DFT results

Within DFT-HSE06, monoclinic Fr2CuAgS3O (#8) is found to have a V/N of 34.9 Å³ per atom.
Within DFT-PBEsol, CuIrSnS4 (Imma) is found to have a V/N of 18.4 Å³ per atom.
Within DFT (LDA), SrRhGe3 (I4mm) is found to have a V/N of 19.4 Å³ per atom.
BiO2 (C2/c) (-2.4% uniaxial strain along [100]) was studied in DFT-HSE06, where its V/N equals 14.3 Å³ per atom. Experiment gives unstrained BiO2 (C2/c) a volume of 13.98 Å³/atom (diffraction).
Within OFR2, cubic Sr8IrRu3 (#221) is found to have a V/N of 30.8 Å³ per atom.
Within DFT-HSE06, rhombohedral Zn5Sn3Se8 (#166) is found to have a V/N of 21.9 Å³ per atom.
cubic SnGe3Te4 (#221) was studied in MACE-MPA-0 (machine-learned potential), where its V/N equals 28.5 Å³ per atom.
Within PET-OMAD-S (machine-learned potential), orthorhombic AlB2N3 (#44) is found to have a V/N of 7.3 Å³ per atom.